formula; symmetry; case; method; remark; result; experiment
Mo2Ag2Cu; I4mm; uniaxially strained by +2.4% along [001]; HISS; -; average volume per atom 15.2 A^3/atom; -
Hf3NbCN3; P4/mmm; -; HISS; -; calculated electronic band gap 0.00 eV; -
BaBi2Al2O7; R32; biaxial ε∥ = -1.5%, (0001) plane; HSE06; -; average volume per atom 17.5 A^3/atom; -
nickel disilicide (NiSi2); P4/mmm; -; HSE06; -; calculated electronic band gap 0.00 eV; -
CuC4N2H4Cl2; C2/m; at 6 GPa; PBEsol+DMFT; -; "highest long-lived on-site d-electron moment in the paramagnetic (PM) phase 0.702 Bohr magnetons; max. d-shell μ_inst 0.859 Bohr magnetons"; -
PbTi2O5; Pmmn; pressure: 6 GPa; HSE06; -; calculated lowest direct band-gap energy E_dir 3.385 eV; -
PtRh4Ti5; P4/mmm; -; HSE06; -; calculated electronic band gap 0.00 eV; -
CdHg5S2Se4; P1; +1% (001) biaxial strain, out-of-plane dimension fixed; CAM-B3LYP; -; calculated electronic band gap 2.42 eV; -
Ir3CuAl4; P4/mmm; -; LAK; doubtful: it includes the strain energy of another functional's geometry; formation energy -0.87 eV/atom; -
Zr2Pt2GePb; R3m; -; r2SCAN; -; average volume per atom 21.1 A^3/atom; -
TiAg4Al; Cmmm; -; MACE-MPA-0 (machine-learned potential); -; bulk modulus B 97 GPa; -
NbWSSe3; P3m1; biaxial ε∥ = +1.6%, (0001) plane; rVV10; -; average volume per atom 22.0 A^3/atom; -
Zr2C; P42/mnm; -; PBEsol; -; bulk resistivity at room temperature 21.8 micro-ohm cm; -
YNi4Sn; Cmmm; keeping the YNi4Ge lattice; PBEsol; -; density of states within about 0.2 eV of the Fermi energy 0.651 states/eV per atom; -
AgCuBi; I4mm; -; r2SCAN; "doubtful: differences from other cells or methods may come from unequal k-meshes, smearings or other settings; without LO-TO splitting"; highest Γ-point phonon frequency 137 cm^-1; -
Mg4AlNbO8; F-43m; -; LDA; -; calculated lowest direct band-gap energy E_dir 3.639 eV; -
Sn2S2SeTe; P3m1; uniaxially strained by +0.5% along [1-100]; vdW-DF-cx; -; "density of states within about 0.2 eV of the Fermi energy 0.247 states/eV per atom; elastic strain energy 0.086 meV atom⁻¹; uniaxial tensile stress (negative in compression) 0.273 GPa"; -
WNi3Cu2; P4/mmm; -; r2SCAN; doubtful: two programs disagree under PBEsol; cell parameter along the c axis 10.01 angstrom; -
TiNbC2; P-6m2; -; PBEsol; -; "density of states within about 0.2 eV of the Fermi energy 0.291 states/eV per atom; average Fermi velocity 5.833 10⁵ m/s; direction-averaged Drude plasma frequency 4.748 eV; intraband plasma frequency ωp (E ∥ ab) 3.661 eV; Drude ħω_p (c-axis component) 6.390 eV; product of resistivity and electron mean free path, averaged over directions 13.56 10⁻¹⁶ Ω m²"; -
PdZn2; P4/mmm; -; PET-MAD-S 1.6 (machine-learned potential); -; bulk modulus B 94 GPa; -
Ti3C2Ge; P63/mmc; -; optB88-vdW; -; calculated electronic band gap 0.00 eV; band gap = 0 eV (MAX phase, a metal, no gap)
zircon-type scandium orthophosphate; I41/amd; -; r2SCAN; -; average volume per atom 10.5 A^3/atom; volume = 10.43 Å³/atom (diffraction)
1T-vanadium diselenide; P-3m1; biaxial ε∥ = +1.6%, (0001) plane; r²SCAN+D3(BJ); -; "density of states within about 0.2 eV of the Fermi energy 0.556 states/eV per atom; average Fermi velocity 1.812 10⁵ m/s; degree of spin polarisation around EF 82.40 %; largest atomic spin magnetic moment 1.337 Bohr magnetons; elastic strain energy 4.161 meV atom⁻¹; average in-plane stress (σxx + σyy)/2 (tensile > 0) 1.928 GPa"; -
HfNbC2; R-3m; biaxial ε∥ = +1%, (11-20) plane; rSCAN; -; average Fermi velocity 6.430 10⁵ m/s; -